Simulation summary

spinel Ga2CdO4 [Fd-3m, No. 227], under an applied pressure of 4 GPa by hybrid DFT (HSE06) -> calculated smallest direct gap 3.618 eV, hole mass (harmonic mean over directions) 1.368 m_e; vs experiment: Ga2CdO4 (Fd-3m) at ambient pressure: band gap 3.5 eV (powder, diffuse reflectance)
α-B, biaxial ε_∥ = +0.8%, (11-20) plane by PBE0 -> calculated smallest direct gap 3.149 eV; vs experiment: B (amorphous): smallest direct gap 1.38 eV (film, from spectral dependence of imaginary permittivity, optical constants)
PbZrO3 [Pbam], +3% biaxial strain in the (001) plane by hybrid DFT (HSE06) -> calculated smallest direct gap 3.847 eV, hole mass (harmonic mean over directions) 0.650 m_e, energy relative to the unstrained cell 15.46 meV/atom, mean in-plane stress, positive in tension 5.109 GPa
rhombohedral zinc zirconium fluoride (ZnZrF6) [R-3, No. 148] by DFT (PBEsol) -> calculated smallest direct gap 6.307 eV
cubic intermetallic MgTiIrGa [F-43m, No. 216] by hybrid DFT (HSE06) -> calculated smallest direct gap 1.737 eV, hole mass (harmonic mean over directions) 0.606 m_e
tetragonal Sr3AsClBr2 [P4/mmm, No. 123] by LC-ωPBE -> calculated smallest direct gap 7.100 eV
monoclinic ordered Sr2AlGeAs0.5P0.5 [Pm, No. 6] by hybrid DFT (HSE06) -> calculated smallest direct gap 1.089 eV, median energy of the optical transitions 2.975 eV
InAl3AsSb3 [Pmm2] by hybrid DFT (HSE06) -> calculated smallest direct gap 1.246 eV